First-principles data

We ran r2SCAN on Sn3Ge3Se5Te [P4mm] and found that its calculated band gap is 0.30 eV. When BaO4 [P2/m] (on the lattice of SrO4) is calculated with PBEsol (remark: doubtful: a missing or small moment may come from starting with too little spin, or none), the calculated band gap is 0.00 eV. We ran r2SCAN+D3(BJ) on C7H6ClNO2 [P-1] (at 3 GPa) (remark: doubtful: the cell isn't fully relaxed) and found that its calculated band gap is 3.57 eV. We ran HSE06 on Pd2BiTe [P-6m2] (-2.4% uniaxial strain along [1-100]) and found that its calculated band gap is 0.00 eV. We ran MS2 on wurtzite ZnS [P63mc] and found that its calculated band gap is 2.57 eV. As measured, ZnS (P63mc) has a band gap of 3.91 eV (2H, 2 K, gap at Gamma). We ran HSE06 on Sc5BiSe4 [Immm] (-1% biaxial strain in the (001) plane) and found that its calculated band gap is 0.00 eV. We ran HSE06 on perovskite Ti3AlN (-3% biaxial strain in the (111) plane) and found that its calculated band gap is 0.00 eV. We ran PBEsol+D3 on CdZnSe2 [P3m1] and found that its calculated band gap is 0.90 eV. Measurements on CdZnSe2 (alloy, F-43m) find a band gap of 2.1 eV (experimental value quoted from Adachi's 2009 compilation). When red lead [Pbam] is calculated with B3PW91, the calculated band gap is 2.25 eV. In experiments on Pb3O4 (P42/mbc), the band gap is 2.1 eV (powder, optical). We ran vdW-DF3-opt2 on SbS [P-3m1] (+1% biaxial strain in the (0001) plane) and found that its calculated band gap is 0.00 eV. We ran PBEsol on AmAs [R-3m] (remark: not the ground state) and found that its calculated band gap is 0.00 eV. When ZrTiSe4 [C2] is calculated with HSE06+D3(BJ), the calculated band gap is 0.53 eV. We ran HSE12 on LaCuPb [P63mc] and found that its calculated band gap is 0.00 eV. When Ti2Sn [P63/mmc] is calculated with N12, the calculated band gap is 0.00 eV. We ran HSE06 on SrTa7O9 [P4/mmm] and found that its calculated band gap is 0.00 eV. When Cu2CdTiSe4 [Fmm2] is calculated with PBEsol, the calculated band gap is 0.51 eV. We ran HSEsol on Ba2SrZr2TiO9 [P-3m1] (on the lattice of Ba2SrZr2PbO9) and found that its calculated band gap is 3.83 eV. When Nb5CrN6 [C2/m] is calculated with HSE06 (remark: not the ground state), the calculated band gap is 0.00 eV. We ran LDA on MoSiO2 [P3m1] and found that its calculated band gap is 0.00 eV. We ran LAK on C6H15N3O7 [P2_1] (at 3 GPa) and found that its calculated band gap is 4.31 eV. When Ta3ReS6Se2 [Imm2] (+3% biaxial strain in the (010) plane, other dimensions held) is calculated with r2SCAN+D3(BJ), the calculated band gap is 0.00 eV. We ran HSE06 on Y2CS [R-3m] and found that its calculated band gap is 0.46 eV. When C6H4Br2O2S [Pc] is calculated with r2SCAN+rVV10, the calculated band gap is 3.24 eV. We ran r2SCAN on Ag2TaNbO6 [R3] and found that its calculated band gap is 2.31 eV. When Sb2Ga2Se3Te3 [P2/m] (+1.8% shear strain between [010] and [100]) is calculated with r2SCAN+D3(BJ), the calculated band gap is 0.00 eV. We ran PBEsol on CrPt5P [P4/mmm] and found that its calculated band gap is 0.00 eV. We ran HSE06 on Sr2RhCoSi2 [P-4m2] (+3.6% biaxial strain in the (001) plane) and found that its calculated band gap is 0.00 eV. We ran HSE06 on RbKIn2P2O [I4mm] and found that its calculated band gap is 0.00 eV. We ran M06-SX on Ta2W2Ru [I4/mmm] and found that its calculated band gap is 0.00 eV. When Al8C2S7O [Cm] (+0.75% biaxial strain in the (010) plane) is calculated with GLLB-SC, the calculated band gap is 3.97 eV. We ran MS-B86bl on WCo3Si5 [I-4m2] and found that its calculated band gap is 0.00 eV. When Pb4Sn3Te7 [R3m] (-3.6% biaxial strain in the (0001) plane, other dimensions held) is calculated with HSE06, the calculated band gap is 0.15 eV.